Simulation summary

Zn2SiGeAs4 in Pc / PBEsol / theoretical E_gap: 0.56 eV
ScYSi2O7 in C2 / PBE0 / theoretical E_gap: 7.55 eV
copper(I) vanadate (Cu3VO4) in I-42m / PBEsol (remark: doubtful: the gap is so narrow that the bands may be crossed or inverted) / theoretical E_gap: 0.04 eV; vs expt.: optical gap 1.17 eV (roughly, at an unstated temperature, by diffuse reflectance, on a powder)
ThCr2Si2-type Ba122 / PBE (remark: doubtful) / theoretical E_gap: 0.00 eV; vs expt.: BaFe2As2 (phase not stated): band gap 0 eV (a metal, no gap)
SnGe4Se5 in Cm, -3% biaxial strain in the (001) plane, other dimensions held / HSE06 / theoretical E_gap: 0.00 eV
monoclinic MnSb2S4 in C2/m, +0.75% biaxial strain in the (001) plane / HSEsol / theoretical E_gap: 1.58 eV; vs expt.: unstrained MnSb2S4 (phase not stated): band gap 1.0 eV (600 to 750 K, thermal gap, electrical conductivity)
Zn2SeTe in Cm / HSE06 / theoretical E_gap: 1.82 eV; vs expt.: ZnSe0.5Te0.5 (alloy, F-43m): band gap 2.3 eV
Sn2S3Se in P3m1, +1.5% shear strain between [11-20] and [1-100] / HSE06@PBE / theoretical E_gap: 1.13 eV
SrY2Si2 in P4mm, on the lattice of SrSc2Si2 / PBE / theoretical E_gap: 0.00 eV
NaAlTe2 in I4/mcm, +1.5% uniaxial strain along [100] / SCAN / theoretical E_gap: 1.75 eV
Ca2BiBr in P-6m2 / PBE (remark: doubtful: the gap is so narrow that the bands may be crossed or inverted) / theoretical E_gap: 0.11 eV
HgSbSeS2, sheet / HSE06@PBE / theoretical E_gap: 1.87 eV
B2 sodium iodide / GW (G0W0 from PBEsol) / theoretical E_gap: 4.08 eV; vs expt.: NaI (Fm-3m): optical gap 5.6 eV (lowest absorption peak)
SiSn in Cm, +1% biaxial strain in the (001) plane / revTPSS / theoretical E_gap: 0.00 eV
hafnium oxide (HfO2) in P4_2/nmc, +1.6% uniaxial strain along [100] / SCAN / theoretical E_gap: 5.07 eV; vs expt.: unstrained HfO2 (monoclinic, P21/c): band gap 5.8 eV
ZrHf2Nb in Pmm2 / PBEsol / theoretical E_gap: 0.00 eV
Si5Ge3Sn2 in R3m, -1.5% biaxial strain in the (0001) plane / WC / theoretical E_gap: 0.00 eV
olivine magnesium orthosilicate / HSE06@PBE / theoretical E_gap: 6.74 eV; vs expt.: band gap 8.8 eV (forsterite)
strontium titanate (SrTiO3) in P4mm, on the lattice of BaTiO3 / rev-vdW-DF2 / theoretical E_gap: 1.75 eV; vs expt.: unstrained SrTiO3 (perovskite): band gap 3.2 eV (indirect, approximate)
Si2SnGe in P31m, -3% biaxial strain in the (0001) plane / PBE0 (remark: doubtful: the k-points may have missed a band edge, or a crossing of bands) / theoretical E_gap: 1.21 eV
CoNiGeSi in P2_1, +1.6% biaxial strain in the (001) plane / revPBE / theoretical E_gap: 0.00 eV
ScAl2N3 in Cm / PBE / theoretical E_gap: 3.46 eV
Zr2WMoS8 in Pm, +3% biaxial strain in the (001) plane, other dimensions held / GFN1-xTB (tight binding) (remark: doubtful: it relaxed to a cell whose proportions differ from the given one's by over 8%) / theoretical E_gap: 0.08 eV
Ge4SSe2Te in Pm, +1.5% biaxial strain in the (001) plane / PBEsol / theoretical E_gap: 0.75 eV
GeSiN2O in Cc, +1.5% biaxial strain in the (001) plane / HSE06@PBE / theoretical E_gap: 5.17 eV
Pb2SnZrS2O4 in I4/m / PBE / theoretical E_gap: 0.98 eV
Mg3Y2P4 in P-43m / r²SCAN / theoretical E_gap: 1.70 eV
Ge3SiO8 in C2 / HSE06@PBE / theoretical E_gap: 5.77 eV
InAlO3 in R32 / HSE06@PBE / theoretical E_gap: 3.96 eV
Sn3ZnO4, sheet / PBEsol / theoretical E_gap: 2.54 eV
SnCO4 in Cc, -1% biaxial strain in the (001) plane / HSE06@PBE / theoretical E_gap: 4.14 eV
Ag3LiS2 in Ibam, +1.5% uniaxial strain along [100] / PBEsol / theoretical E_gap: 1.41 eV